Computed values

Within r2SCAN meta-GGA, barium magnesium silver silicide (Ba4MgAgSi2) (I4/mcm) is found to have a calculated band gap of 0.00 eV.
Within r2SCAN+rVV10, spinel Cr2CdSe4 is found to have a net magnetic moment of 0.86 μB/atom. Experimentally, it has a saturation moment per atom of 0.8571 μB (powder, SQUID magnetometry at low temperature).